{"compound": "Cr2GeC MAX phase", "space_group": "P63/mmc", "method": "r2SCAN", "spin moment of Cr [μB]": 1.96}
{"compound": "spinel cadmium chromium sulfide", "space_group": "Fd-3m, cubic", "system": "structure from r2SCAN relaxation", "observed": "ordered moment = 3 μB (normal cubic spinel, single crystal, for Cr, 2 K, SQUID magnetometry)", "method": "r2SCAN with its own U and V", "spin moment of Cr [μB]": 3.08}
{"compound": "Ba3Cr2O8 (barium chromate(V))", "space_group": "R-3m, rhombohedral", "method": "BLYP", "spin moment of Cr [μB]": 0.73}
{"compound": "Cr2K3P3S12", "space_group": "P2_1/c, monoclinic", "method": "r2SCAN+D3", "spin moment of Cr [μB]": 2.72}
{"compound": "HgCr2S4", "space_group": "Fd-3m", "observed": "ordered moment = 2.7 μB (for Cr, 1.5 K, neutron powder diffraction)", "method": "PBE+D3", "remark": "D3 may have made this false", "spin moment of Cr [μB]": 2.67}
{"compound": "SmCrO3 (samarium chromite)", "space_group": "Pnma, orthorhombic", "method": "AM05", "remark": "4f moments left out", "spin moment of Cr [μB]": 2.18}
{"compound": "bcc chromium", "observed": "ordered moment = 0.6 μB (for Cr, bulk)", "method": "PBE+D3", "spin moment of Cr [μB]": 0.79}
{"compound": "Ca3Cr2Si3O12", "space_group": "Ia-3d", "method": "r2SCAN+D3", "spin moment of Cr [μB]": 2.43}
{"compound": "rock-salt CrN", "space_group": "Fm-3m", "observed": "ordered moment = 2.4 μB (for Cr, in the orthorhombic phase below the Néel point, by neutron diffraction)", "method": "rev-vdW-DF2", "spin moment of Cr [μB]": 1.98}
{"compound": "C15 Cr2Zr", "space_group": "Fd-3m, cubic", "method": "vdW-DF-cx", "spin moment of Cr [μB]": 0.00}
{"compound": "CrAs", "space_group": "Pnma", "observed": "ordered moment = 1.7 μB (MnP type, for Cr)", "method": "vdW-DF-cx", "spin moment of Cr [μB]": 1.94, "spin moment of As [μB]": 0.01}
{"compound": "orthorhombic chromium monoboride", "method": "optB86b-vdW", "spin moment of Cr [μB]": 0.00}